First-principles data

At the r²SCAN level, PdCo3GeSi3 (R3) shows a density of states within about 0.2 eV of the Fermi energy of 0.424 states/eV per atom.
According to HSE, Zn<sub>3</sub>MgS<sub>4</sub> (Cmmm, #65) has a computed direct gap E<sub>g</sub>,dir of 0.822 eV and a median of the optical transition energies of 6.493 eV. Measurements on Zn0.75Mg0.25S (alloy, P63mc) find a band gap of 3.95 eV (film, 300 K, optical transmission).